- Mg4Cu2AuGe in C2/m, monoclinic: DFT (PBEsol) calculated band gap 0.00 eV
- Y5Ir2, thin film exposing the (001) face, t ≈ 7 Å, outermost Ir atoms replaced with Ru: DFT (PBEsol) calculated band gap 0.00 eV
- AgZn4 in C2/m, monoclinic, (001) slab, 11.6-Å-thick slab: HSEsol calculated band gap 0.00 eV
- BaAcO2I in I4mm, tetragonal: optPBE-vdW calculated band gap 3.19 eV
- CoAgAl in I4mm, (110) surface, 8.2 Å film: DFT (r2SCAN) calculated band gap 0.00 eV
- PtGeS4 in P2/m: HSE06+D3 calculated band gap 1.97 eV
- ordered Hf0.5Zr0.5VSe4 in C2/m, monoclinic: HSE06+D3(BJ) calculated band gap 0.00 eV
- FeSi2 in P4/mmm, tetragonal, (101) slab, 7.1-Å-thick slab: DFT (r2SCAN) calculated band gap 0.00 eV; vs observed: bulk FeSi2 (beta (orthorhombic), Cmce): band gap 0.81 eV (single crystal, 4 K, optical transmission)
- KLiCu2Cl4 in I222: HISS calculated band gap 4.41 eV
- WRh2Cu in I4/mmm, tetragonal: hybrid DFT (HSE06) calculated band gap 0.00 eV
- In5Sn2 in C2/m, monoclinic: DFT (r2SCAN) calculated band gap 0.00 eV
- PdNiCu2 in R-3m, rhombohedral, (10-10) slab, 4.5-Å-thick slab: HISS calculated band gap 0.00 eV
- Ca4AuAgN2 in Amm2, (010) surface, 5.3 Å film: HISS calculated band gap 0.00 eV
- Sr8N4O in F-43m, cubic, (001) slab, 5.4-Å-thick slab: hybrid DFT (HSE06) calculated band gap 0.00 eV
- Pd6InBi2, thin film exposing the (10-10) face, thickness: approx. 13 Å, indexing: ordered cell, substitution: Ag for outermost Pd: DFT (PBEsol) calculated band gap 0.00 eV
- TlSe-type In0.5Ga0.5Se, (100) slab, 8.1-Å-thick slab: r2SCAN+D3(BJ)-ATM calculated band gap 0.00 eV
- ordered Ga0.2Al0.8P0.8As0.2 in Cm, monoclinic, (010) slab, 7.8-Å-thick slab: hybrid DFT (HSE06) calculated band gap 2.02 eV
- Ta5Nb4Pt in P4/mmm, tetragonal: hybrid DFT (HSE06) calculated band gap 0.00 eV
- BaCd in Pmma, orthorhombic: BEEF-vdW calculated band gap 0.00 eV
- SrMnF6 in R-3m, rhombohedral, (11-20) slab, 7.1-Å-thick slab: HISS calculated band gap 6.48 eV
- Sc4CNO2 in I4/mmm, (100) surface, 4.5 Å film: hybrid DFT (HSE06) calculated band gap 0.00 eV
- CaPd4In2 in I4/mcm, tetragonal: hybrid DFT (HSE06) calculated band gap 0.00 eV
- NaRhS2 in P-3m1, trigonal, (11-20) slab, 9.0-Å-thick slab: HSE12s calculated band gap 1.22 eV
- BaMnP2Se8 in P-3: hybrid DFT (HSE06) (remark: doubtful: the gap is so narrow that the bands may be crossed or inverted) calculated band gap 0.12 eV
- Ag8In in I4/mmm, tetragonal: DFT (PBEsol) calculated band gap 0.00 eV
- SrOs2O6 in P-31m, trigonal: hybrid DFT (HSE06) (remark: doubtful) calculated band gap 0.26 eV
- SrTe3 in P-421m, tetragonal, (100) slab, 11.6-Å-thick slab: hybrid DFT (HSE06) calculated band gap 1.51 eV
- BiSbSeTe2 in R-3m, sheet, 2 layers: PBEsol+D3 calculated band gap 0.41 eV
- SrPdAg in Imma: AM05 calculated band gap 0.00 eV
- BiSb2GaTe6 in P1, triclinic: DFT (LDA) calculated band gap 0.20 eV
- Ca2Cu3, thin film exposing the (10-10) face, t ≈ 11 Å, outermost Ca atoms replaced with Sr: HISS calculated band gap 0.00 eV
- Sc2Se in Pnma, orthorhombic: HSE12 calculated band gap 0.00 eV